crystal; space group; system; theory; remark; result; measured
ordered In1.25Ga0.25Al0.5O3; P1; -; PBEsol; -; bulk modulus B_0 173 GPa; -
PtInSi; F-43m; -; vdW-DF-cx; -; "density of states N(E) averaged over approximately E_F ± 0.2 eV 0.342 states/eV per atom; Fermi velocity averaged over the Fermi surface 9.295 10⁵ m/s"; -
V; Im-3m; -; r2SCAN; -; V/N 13.3 Å3/atom; volume 13.83 Å³/atom (298 K, diffraction)
F6MnSn; Fm-3m; -; r2SCAN+SOC; not the ground state; "largest local spin magnetic moment μ_spin 4.631 μ_B; maximum absolute local orbital moment 0.000 μ_B"; -
V6RuPd; Pm-3; -; r2SCAN; -; bulk resistivity at room temperature 26.8 μΩ·cm; -
InGaAs2; Cm; +0.75% biaxial strain in the (001) plane; PBEsol; -; "strain energy 0.929 meV atom⁻¹; direction-averaged in-plane stress σ_ip (positive for tension) 0.775 GPa"; -
CN4V2W3; P3m1; -; PBEsol; without LO-TO splitting; highest Γ-point phonon frequency 721 cm-1; -
Ti2GaN; R-3m; -; rev-vdW-DF2; -; V/N 13.0 Å3/atom; -
CMgScY2; P4/mmm; -; PBEsol; -; E_form -0.28 eV atom⁻¹; -
Cd2HgLaSi; I4mm; -; HISS; -; calculated band-gap energy 0.00 eV; -
MoW3N4; Amm2; -; PBEsol; -; "theoretical density 14.56 g/cc; mean nearest-neighbor separation 2.162 Å; cell parameter a 2.844 Å; length of lattice vector b 5.728 Å; lattice constant c 9.851 Å; average of the 6 shortest interatomic distances from the Mo site 2.213 Å"; -
As2CaS4; R-3m; -; PBEsol+D3; -; E_form -0.80 eV atom⁻¹; -
Pb2CdS3; Immm; +4.5% biaxial strain in the (001) plane; SG4; -; "strain energy 30.78 meV atom⁻¹; direction-averaged in-plane stress σ_ip (positive for tension) 4.522 GPa"; -
As2AuK4Rb; R-3m; -; PBEsol; -; frequency of the lowest Γ-point optical mode (negative values denote imaginary frequencies) 43.21 cm-1; -
N2Si; Pa-3; +0.5% [110] uniaxial strain; HSE06+BSE; -; n at 589 nm including e–h interaction 2.349; -
Cs2Sr2PBi; P4mm; -1.5% biaxial strain in the (100) plane; mBEEF; -; V/N 44.2 Å3/atom; -
CrTa7; Cmmm; -; PBEsol; -; density of states N(E) averaged over approximately E_F ± 0.2 eV 1.261 states/eV per atom; -
AgY; Cmcm; -; PET-OMAD-S (machine-learned potential); -; frequency of the lowest Γ-point optical mode (negative values denote imaginary frequencies) 91.72 cm-1; -
vacancy-ordered double perovskite Cs2HfBr6; Fm-3m; -; N12; -; V/N 37.9 Å3/atom; -
Al2CaS4; I422; -; PBEsol; -; average electron effective mass 0.48 m_e; -
Ti2RuPdGa2; P-6m2; at 12 GPa; HSEsol; -; V/N 13.6 Å3/atom; -
O16Se3Te5; Pm; -; LDA; doubtful: it includes the strain energy of another functional's geometry; mixing energy relative to SeO2 and TeO2 in the P42/mbc structure -7.236 meV atom⁻¹; -
Br2O2Pb2Zn; C2/m; -; r2SCAN+rVV10; -; E_form -1.41 eV atom⁻¹; -
C4Si3Ti; R3m; -; r2SCANh; -; calculated band-gap energy 1.87 eV; -